According to DFT-PBEsol, YS [Fm-3m] (on the lattice of LaS) has a ⟨dNN⟩ of 2.902 Å and an average nearest-neighbor distance at the 6-coordinate Y site of 2.902 Å.
At the DFT-r2SCAN level, Ti3CrCN [Amm2] shows a theoretical band gap of 0.00 eV.
According to optB88-vdW, infinite-layer SrCuO2 (+1.5% uniaxial strain along [001]) has a DOS within ~0.2 eV of EF of 0.173 states/eV per atom and a mean magnitude of the group velocity on the Fermi surface of 6.963 10⁵ m/s.
According to PET-MAD-S 1.6 (machine-learned potential), Sr6Pt2Au intermetallic [P-31m] has a Voigt–Reuss–Hill shear modulus of 12.51 GPa, an E_VRH of 32.55 GPa, an elastic modulus C11 of 43.83 GPa, an elastic modulus C12 of 19.86 GPa, an elastic modulus C13 of 19.45 GPa and an elastic modulus C33 of 40.68 GPa.
At the PET-OMAD-S (machine-learned potential) level, Ba2PtCu intermetallic [P21/m] shows a mean atomic volume of 29.0 A^3/atom.
According to DFT-PBEsol, Pd2Sn3 intermetallic [P63/mmc] has an elastic modulus C33 of 172.7 GPa, an elastic modulus C44 of 39.56 GPa, a Poisson's ratio (Voigt–Reuss–Hill average) of 0.355, a polycrystalline P-wave velocity of 4.052 km/s, a shear sound speed (polycrystalline) of 1.920 km/s and an elastic Debye temperature θD of 232.6 K.
At the vdW-DF2 level, Cu2ZnGeTe4 [Aem2] (remark: doubtful: it includes the strain energy of another functional's geometry) shows a ΔEf of -0.12 eV/atom.
At the DFT-r2SCAN level, kyanite (Al2SiO5) [P-1] shows a longest Al bond length in the first coordination shell of 1.988 Å.
According to N12, WNi8 intermetallic [I4/mmm] (+1.2% uniaxial strain along [100]) has a DOS within ~0.2 eV of EF of 1.128 states/eV per atom, a strain energy of 1.098 meV per atom and a σ_uniaxial (tensile > 0) of 2.783 GPa.
At the r2SCAN+rVV10 level, MoCo [Pmma] shows a mean atomic volume of 12.5 A^3/atom.
At the rev-vdW-DF2 level, Ga5H9 [I4mm] (at 1 GPa) shows a mean atomic volume of 14.6 A^3/atom.
According to DFT-PBEsol, D022 NbPd3 (at 2 GPa) has a DOS within ~0.2 eV of EF of 0.462 states/eV per atom and a mean magnitude of the group velocity on the Fermi surface of 4.606 10⁵ m/s.
At the DFT-HSE06 level, the rubidium magnesium manganese fluoride Rb2MgMnF6 [P4/mmm] (+1.5% biaxial strain in the (001) plane, other dimensions held) (remark: not the ground state) shows a net magnetic moment μ of 0.50 μ_B/atom.
According to TASK, the lead cadmium bromide Pb2CdBr6 [P-31m] has a theoretical band gap of 4.42 eV.
According to DFT-PBEsol, the cesium uranium copper selenide CsUCuSe3 [Cmcm] has an a-axis lattice constant of 4.037 Å, a length of lattice vector b of 15.81 Å, a lattice parameter c of 10.50 Å, a density of 6.656 g/cm³, a ⟨dNN⟩ of 2.672 Å and a shortest U nearest-neighbour distance of 2.781 Å. In experiments on it, a = 4.144, b = 15.786, c = 10.719 Å (153 K, diffraction, on the paper's own axes).
According to MACE-MPA-0+D3(BJ) (machine-learned potential), CClF3 [Cmc21] (at 1.5 GPa) (remark: doubtful: it relaxed to a cell whose proportions differ from the given one's by over 8%) has a mean atomic volume of 14.8 A^3/atom.